Simulation summary

At the r²SCAN level, a hafnium-for-calcium substitution in Ba1 Ca1 Ga2 Pt2 (P-3m1) (on 1 of 4 sublattice sites) shows a cell length a of 4.455 Å, a lattice constant c of 7.982 Å, an average distance from the impurity site to the 12 nearest atoms of 2.942 Å and a change in average atomic volume of -2.628 %.
According to HSE, the C2 P1 Se1 Ti4 (11-20) surface (P-6m2) (8.0 Å slab) has a calculated band gap Eg of 0.00 eV.
At the HSE level, Re substituting for Mg in MgO2 (Pa-3) (1 in 8) (remark: doubtful: the cells may be in different spin or electronic states, so their differences needn't come from the stated change) shows a calculated width of the largest electronic gap close to EF of 1.300 eV. Measurements on MgO2 (Pa-3) find an optical gap of 4.41 eV (nanostructure, UV-Vis absorption).
At the r²SCAN level, a neutral lithium-site vacancy (6-fold site) in Cu1 Li2 O4 Rh1 (P2/m) (32-site supercell) (remark: doubtful: the cells may be in different spin or electronic states, so their differences needn't come from the stated change) shows a near-Fermi-level density of states (DOS, window half-width ≈ 0.4 eV) of 0.318 states/eV per atom and a spin polarization near the Fermi level of -73.62 %.